Simulation summary

| Formula | Space group | Case | Functional | Remark | Result | experiment |
|---|---|---|---|---|---|---|
| orthorhombic calcium silicon nitride | - | - | r²SCAN | - | formation energy -1.44 eV/atom | - |
| beryllium silicate | R-3 | - | optB88-vdW | - | formation energy -3.02 eV/atom | formation enthalpy -3.1963 eV/atom (298 K) |
| 8H hexagonal perovskite LiBa$_4$Ta$_3$O$_{12}$ | - | - | HSE06+D3 | - | lattice constant a 5.734 Å; lattice constant c 18.920 Å | a = 5.802, c = 19.085 Å (diffraction) |
| Fe2P-type Pt$_2$Ge | - | - | MS2 | - | lattice constant a 6.724 Å; lattice constant c 3.462 Å | a = 6.67, c = 3.52 Å (C22) |
| BaNd$_2$Ti$_3$O$_{10}$ (barium neodymium titanium oxide) | P2$_1$/m | - | HSE | it relaxed far from the starting structure | volume 13.1 Å³/atom | volume 12.99 Å³/atom (diffraction) |
| uraninite (uranium dioxide) | - | - | rVV10 | - | volume 13.7 Å³/atom | volume 13.63 Å³/atom (diffraction) |
| barium gadolinium niobate double perovskite | I4/m | - | B3LYP | - | lattice constant a 6.042 Å; lattice constant c 8.621 Å | a = 5.996, c = 8.515 Å (powder, 295 K, combined synchrotron X-ray and neutron Rietveld refinement) |
| A15 Nb$_3$Pb | - | - | r²SCAN | - | formation energy 0.03 eV/atom | formation enthalpy -41.6 kJ/mol (high-temperature direct synthesis calorimetry) |
| RbCu$_2$VS$_4$ (rubidium copper vanadium sulfide) | Ama2 | - | RPBE | - | formation energy -0.82 eV/atom | - |
| eta-TiNi$_3$ | P6$_3$/mmc | - | r²SCAN | - | lattice constant a 5.053 Å; lattice constant c 8.237 Å | a = 5.11, c = 8.3 Å (η, hexagonal) |
| Li2In2GeSe6 | Cc | - | HSE06+D3 | - | lattice constant a 12.555 Å; lattice constant b 7.267 Å; lattice constant c 12.532 Å; cell angle β 110.47 degrees | a = 12.723, b = 7.453, c = 12.67 Å (single crystal, 296 K, single-crystal diffraction, on the paper's own axes) |
| chalcopyrite CuAlSe2 | I-42d | - | r2SCAN+rVV10 | - | cohesive energy 4.06 eV per atom | - |
| calcium metavanadate | C2/m | - | revPBE | it relaxed far from the starting structure; of the electrons alone, at long wavelengths | refractive index 1.92; birefringence 0.324 | - |
| Sr$_3$Cr$_2$O$_8$ (strontium chromium oxide) | R-3m | - | PBE0 | - | magnetic moment 0.15 μB/atom | Sr3Cr2O8 (monoclinic, orbitally ordered, C2/c): saturation moment per atom 0.1515 μB (single crystal, in a saturating field, 1.5 K, pulsed high-field magnetisation) |
| K2NiF4-type Ba$_2$ZrS$_4$ | - | - | rev-vdW-DF2 | - | formation energy -2.05 eV/atom | - |
| cesium tin iodide | Pnma | - | GGA-PBE | it relaxed far from the starting structure | formation energy -0.97 eV/atom | - |
| Gd(NO$_3$)(OH)$_2$ | P2$_1$ | - | r2SCAN+D4 | - | lattice constant a 6.280 Å; lattice constant b 3.716 Å; lattice constant c 7.689 Å; cell angle β 96.79 degrees | - |
| Nowotny–Juza lithium zinc nitride | - | at the r2SCAN geometry | evGW0 | - | theoretical least direct gap 2.13 eV | band gap 1.98 eV (photoacoustic spectroscopy) |
| BaMnF4 | Cmc21 | - | GGA-PBE | in its own antiferromagnetic order | magnetic moment 0.00 μB/atom | - |
| tetragonal dimanganese antimonide | P4/nmm | - | r²SCAN | - | magnetic moment 0.29 μB/atom | saturation moment per atom 0.627 μB (0 K, absolute saturation) |
| olivine-type cadmium orthogermanate | - | - | optB88-vdW | - | lattice constant a 11.239 Å; lattice constant b 6.643 Å; lattice constant c 5.265 Å | a = 11.12, b = 6.57, c = 5.19 Å (diffraction, on the paper's own axes) |
| manganese(II) bromide | P-3m1 | - | HSE06+D3 | D3 may have made this false | volume 25.7 Å³/atom | - |
| rock-salt niobium carbide | - | - | revPBE | - | isotropic shear modulus 200 GPa; isotropic Young's modulus 490 GPa; isotropic Poisson's ratio 0.222; elastic constant C11 642 GPa; elastic constant C12 120 GPa; elastic constant C13 120 GPa | shear modulus 188 GPa (B1, 300 K), Young's modulus 580 GPa, Poisson's ratio 0.22 (298 K), C11 620 GPa (rock salt, single crystal), C12 200 GPa (rock salt, single crystal) |
| K2NiF4-type strontium orthotitanate | - | at the r2SCAN geometry | HSE | - | theoretical band gap 3.51 eV | band gap 3.46 eV (K2MgF4-type layered perovskite, powder, diffuse reflectance spectroscopy) |